Computed values

CuInSSe (I212121), -1.5% uniaxial strain along [001]; r2SCAN; elastic strain energy: 0.674 meV/atom; σ$_{uniaxial}$ (tensile > 0): -0.624 GPa
SrAuZn2Sn (I4mm); r2SCAN+SOC; mean atomic volume: 23 Å³/atom
tetragonal AlB$_{4}$N$_{5}$ (I$\bar{4}$); PBEsol+D3(BJ); direction-averaged hole mass m$_{h}$ (harmonic mean): 0.591 m_e
Ba2Co3IrCu2 (Pm); r2SCAN; density: 7.615 g/cc; mean nearest-neighbour distance: 2.561 angstrom; a-axis length: 6.082 angstrom; lattice parameter b: 4.178 angstrom; unit cell dimension c: 7.211 angstrom; conventional unit-cell parameter β: 113.5 degrees
monoclinic LiTa$_{3}$O$_{8}$ (Cm); r2SCAN; average distance from Ta to its 5 nearest neighbors: 1.961 angstrom
monoclinic Rb$_{2}$GeCl$_{2}$Br$_{4}$ (C2/m); PET-MAD-S 1.6+D3(BJ) (machine-learned potential) (remark: doubtful); ΔE$_{f}$: -1.5 eV/atom
cubic Ir$_{3}$In (Pm$\bar{3}$m); LDA; lowest optical-branch frequency at the BZ center (negative for an imaginary mode): 104.8 cm^-1
orthorhombic ScAgGa (Amm2); r2SCAN; density of states N(E) averaged over approximately E$_{F}$ ± 0.4 eV: 0.605 states/eV per atom
YCuSnS3 (P2_1/m); r2SCAN; ΔE$_{f}$: -1.2 eV/atom
tetragonal CdHg$_{3}$Te$_{4}$ (I$\bar{4}$2m), under an applied pressure of 2 GPa; r2SCANh; calculated band gap: 0.4 eV
rhombohedral BaB$_{2}$ZrO$_{6}$ (R$\bar{3}$); MS1; mean atomic volume: 13 Å³/atom; vs measured: BaB2ZrO6 (R3c): volume 13.07 Å³/atom (diffraction)
monoclinic Sn$_{3}$HfO$_{8}$ (C2/m); PBEsol (remark: without LO-TO splitting); highest optical phonon frequency at Γ: 745 cm^-1